Computed values

Q: What does revPBE give for dysprosium gallium garnet (Dy₃Ga₅O₁₂) (remark: 4f levels left out)?
A: The theoretical lowest direct bandgap is 3.25 eV.

Task: estimate the B3LYP result for samarium aluminate perovskite (remark: 4f levels left out).
Answer: theoretical lowest direct bandgap 6.80 eV

Q: What does r2SCAN+D4 give for orthorhombic Rb₄Ge(P₂Se₆)₂ in Pca2₁?
A: The theoretical lowest direct bandgap is 1.75 eV.

In experiments on Cu3NbSe4 (P-43m), the smallest direct gap is 2.45 eV (powder, optical absorption).
Task: estimate the AM05 result for sulvanite copper niobium selenide in P4̄3m.
Answer: theoretical lowest direct bandgap 1.84 eV